Y2FeC2 (Pnma); r2SCAN+rVV10; largest atomic moment 1.83 μB; magnetisation 0.10 T; size of the spin polarisation at Fermi level 8 %; lead of parallel spins over the best other order -68 meV per magnetic atom
Ga2Hf5N3 (01-15) (R-3m); DFT-r2SCAN; surface energy 1.74 J/m²
Zn2SeS (P-4m2); DFT-HSE06; theoretical least direct gap 2.68 eV; theoretical band gap with spin-orbit coupling 2.58 eV; density 4.67 g/cm³; energy above competing phases 11 meV/atom
tungsten tetraboride (WB4) (P63/mmc); r2SCAN+rVV10, from the elastic constants; longitudinal sound speed of a polycrystal 8.21 km/s; shear sound speed of a polycrystal 5.04 km/s; Debye temperature from the elastic constants 810 K
zinc diarsenide (ZnAs2) (I4122); r2SCAN+rVV10; volume 21.1 Å³ per atom; vs experimental value: ZnAs2 (P21/c): volume 23.29 Å³/atom (diffraction)
X2-scandium oxyorthosilicate (C2/c), Li_i defect; the study of a defect (r2SCAN, against HSE06's band edges, with one trapped carrier's self-interaction removed); defect's formation energy in mid-gap, under the growth that favours it -0.12 eV; interstitial's formation energy in mid-gap, from its element -1.46 eV
La2MgCu2 (P4/mbm); r2SCAN+rVV10; density 5.87 g/cm³; energy above competing phases -3 meV/atom; cohesive energy 3.86 eV/atom; states at Fermi level 0.89 per eV per atom
SnGeO4 (Cmmm); an optimally tuned hybrid with spin-orbit coupling; theoretical band gap 3.67 eV
RbWCl6 (C2/c); DFT-r2SCAN (remark: the magnetic order is undecided); magnetic moment 0.12 μB per atom
Li4CrO4 (Cmcm); r2SCAN+U; theoretical least direct gap 1.97 eV
TiMnSn4 (P6222), double counting: fixed, kelvin: 600; r2SCAN+DMFT at 600 K with a fixed double counting, paramagnetic; paramagnet's gap by DMFT 0.0 eV; paramagnet's largest lasting local moment along one axis by DMFT 2.80 μB; largest instantaneous local moment along one axis by DMFT 3.15 μB
Ag2P3 (C2/m); DFT-HSE06; theoretical band gap 1.02 eV
ZrMnGe (101) (Pnma), slab: large; DFT-r2SCAN; adsorption energy of F by r2SCAN -2.647 eV
Sc3SnN2 (P63/mmc); DFT-HSE06; theoretical band gap 0.00 eV
CuCd2AlS4 (010) (Cm); DFT-r2SCAN; surface energy 0.37 J/m²
Nb2Fe3Al (0001) (P63/mmc); RPBE; adsorption energy of H by RPBE -0.695 eV